{"compound": "CuAlSTe", "space_group": "Cc", "system": "+1% isotropic strain within the (001) plane", "method": "PBEsol", "remark": "doubtful", "total (electronic + ionic) dielectric constant": 10.9}
{"compound": "ZrTa2Mo", "space_group": "P4/mmm", "method": "PBEsol", "remark": "without LO-TO splitting", "highest optical phonon frequency at Γ [cm^-1]": 212}
{"compound": "Cu3Al3Se4S2", "space_group": "Cm", "method": "r2SCAN", "computed band gap [eV]": 0.00}
{"compound": "Ti₄ZnInN₂", "space_group": "P-6m2", "method": "PBEsol", "mean density of states in a window of roughly ±0.2 eV centred on E_F [states/eV per atom]": 0.469, "shear modulus (VRH average) [GPa]": 100.7, "Young's modulus E in the Hill approximation [GPa]": 246.6, "elastic stiffness constant C11 [GPa]": 283.1, "elastic stiffness constant C12 [GPa]": 64.80, "elastic stiffness constant C13 [GPa]": 96.70}
{"compound": "MgHgSn₂P₄", "space_group": "I-4", "method": "PBEsol", "lowest q = 0 optical phonon frequency ν_opt (minus sign if imaginary) [cm^-1]": 50.12}
{"compound": "ordered In₀.₅Al₀.₅Au", "space_group": "P4/mmm", "method": "HSE06", "mean density of states in a window of roughly ±0.2 eV centred on E_F [states/eV per atom]": 0.324, "mean Fermi speed [10⁵ m/s]": 11.34}
{"compound": "ScBrI₂", "space_group": "Cm", "method": "BEEF-vdW", "cell volume per atom [Å³ per atom]": 49.5}
{"compound": "RuAl₂", "space_group": "Fddd", "system": "-0.5% isotropic strain within the (100) plane", "method": "r2SCAN", "cell parameter a [Å]": 4.718, "unit cell dimension b [Å]": 7.940, "c-axis lattice parameter [Å]": 8.739, "density ρ [g/cm³]": 6.291, "mean nearest-neighbour (NN) spacing [Å]": 2.560, "minimum distance from Al to its nearest neighbors [Å]": 2.560, "measured": "RuAl2 (Fddd): a = 4.715 Å (on the paper's own axes); unstrained RuAl2 (Fddd): density 6.206 g/cm³ (X-ray)"}
{"compound": "Ca6Se3TeS2", "space_group": "C2/m", "method": "r2SCAN", "cell volume per atom [Å³ per atom]": 26.2}
{"compound": "AgGa₃As₂Te₂", "space_group": "P-4m2", "system": "with the lattice vectors of AgAl₃As₂Te₂", "method": "B3PW91", "computed band gap [eV]": 0.94}
{"compound": "TaAlRu₄", "space_group": "F-43m", "method": "HISS", "computed band gap [eV]": 0.00}
{"compound": "Mg6TaNbN6", "space_group": "Amm2", "method": "PET-OMat-S (machine-learned potential)", "bulk modulus B [GPa]": 104}
{"compound": "Ge₂TeSe₄S₂", "space_group": "C2", "system": "-2% [010] uniaxial strain", "method": "rVV10", "lowest q = 0 optical phonon frequency ν_opt (minus sign if imaginary) [cm^-1]": 54.83}
{"compound": "ordered Cs₀.₇₅K₀.₂₅H", "space_group": "Cmmm", "method": "HSEsol", "frequency of the highest optical mode at Γ in the computed cell [cm^-1]": 774.1}
{"compound": "ordered Mg₀.₅Zn₀.₅S", "space_group": "I-42d", "method": "HSE06", "computed band gap [eV]": 3.94}
{"compound": "MnHg₃Se₄", "space_group": "P-42m", "method": "LDA", "remark": "doubtful: it includes the strain energy of another functional's geometry", "E_f [eV/atom]": -0.14}